Simulation summary

| formula | symmetry | method | remark | result | measured |
|---|---|---|---|---|---|
| trigonal CaLaAgF6 | P3, trigonal | PBE0 | - | computed min. direct gap 6.24 eV; theoretical density 5.26 g cm⁻³; energy above the convex hull of competing phases 7 meV atom⁻¹ | - |
| orthorhombic Ba2CdS3 | Pnma, orthorhombic | HSE06 | - | computed min. direct gap 3.16 eV | - |
| orthorhombic Cu3SI | Pnma, orthorhombic | HSE06 | - | computed min. direct gap 1.72 eV | - |
| tetragonal ZnIn2SnSb4 | I-42m, tetragonal | HSE06 | - | computed min. direct gap 0.35 eV; computed fundamental gap including spin–orbit effects 0.09 eV; theoretical density 5.61 g cm⁻³; energy above the convex hull of competing phases 5 meV atom⁻¹ | - |
| rhombohedral K3Tl3SnO8 | R-3m, rhombohedral | HSEsol | - | computed min. direct gap 2.54 eV; computed fundamental gap including spin–orbit effects 2.40 eV; theoretical density 6.86 g cm⁻³; energy above the convex hull of competing phases -4 meV atom⁻¹ | - |
| GdScO3 | Pnma | HSE06 | - | computed min. direct gap 6.18 eV; computed fundamental gap including spin–orbit effects 6.16 eV | - |
| Y5ScN6 | C2/m | HSE06 | - | computed min. direct gap 1.56 eV | - |
| stannite Cu2MgSnSe4 | - | HSE06 | - | computed min. direct gap 0.98 eV | - |
| monoclinic Sr2MgUO6 | P21/c, monoclinic | r²SCAN | - | computed min. direct gap 2.39 eV | - |
| SrPbGeO4 | P212121 | HSE06 | - | computed min. direct gap 4.84 eV; computed fundamental gap including spin–orbit effects 4.49 eV | - |
| triclinic BaNdEuNbO6 | P-1, triclinic | HSE06 | 4f levels left out | computed min. direct gap 1.71 eV | - |
| monoclinic CsCuPdS5 | P21/m, monoclinic | HSE06 | - | computed min. direct gap 2.04 eV | - |
| Li2AgF4 | C2/c | HSE06 | - | computed min. direct gap 2.93 eV; computed fundamental gap including spin–orbit effects 2.86 eV | - |
| rhombohedral Rb6SBr4 | R-3c, rhombohedral | HSE06 | - | computed min. direct gap 2.69 eV | - |
| orthorhombic InAsO3 | Pnma, orthorhombic | HSE06+D3 | - | computed min. direct gap 3.57 eV; computed fundamental gap including spin–orbit effects 3.42 eV; theoretical density 6.50 g cm⁻³; energy above the convex hull of competing phases 30 meV atom⁻¹ | - |
| cubic ordered Mg0.25Cd0.75Te | P-43m, cubic | HSE06 | - | computed min. direct gap 2.00 eV | - |
| zinc blende AlP | - | HSE06 | - | computed min. direct gap 4.16 eV; theoretical density 2.34 g cm⁻³; energy above the convex hull of competing phases -567 meV atom⁻¹ | smallest direct gap = 3.62 eV (zincblende, 300 K, excitonic gap, photoluminescence), density = 2.4 g/cm³ (cubic, 300 K) |
| monoclinic Sr2Zn2As3 | C2/m, monoclinic | HSE06 | - | computed min. direct gap 0.72 eV; computed fundamental gap including spin–orbit effects 0.66 eV | - |
| CaZnSi2O6 clinopyroxene | - | HSEsol | - | computed min. direct gap 6.36 eV; theoretical density 3.93 g cm⁻³; energy above the convex hull of competing phases 15 meV atom⁻¹ | - |
| Mg2NbN3 | C2/c | HSE06 | - | computed min. direct gap 3.01 eV; computed fundamental gap including spin–orbit effects 2.30 eV | - |
| rhombohedral Ca12Bi7Ge12SbO48 | R-3, rhombohedral | r2SCANh | - | computed min. direct gap 3.45 eV; computed fundamental gap including spin–orbit effects 3.02 eV; theoretical density 5.68 g cm⁻³ | - |
| orthorhombic Cu3TaSe2S2 | Cmm2, orthorhombic | HSE06 | - | computed min. direct gap 3.23 eV; computed fundamental gap including spin–orbit effects 2.63 eV; theoretical density 5.43 g cm⁻³; energy above the convex hull of competing phases -1 meV atom⁻¹ | - |
| tetragonal Ba2InO3F | P4/nmm, tetragonal | HSE06 | - | computed min. direct gap 4.54 eV; computed fundamental gap including spin–orbit effects 3.71 eV | band gap = 4.28 eV (powder, diffuse reflectance) |
| monoclinic HfV3O9 | Cc, monoclinic | r2SCANh | - | computed min. direct gap 1.56 eV; theoretical density 3.63 g cm⁻³; energy above the convex hull of competing phases 50 meV atom⁻¹ | - |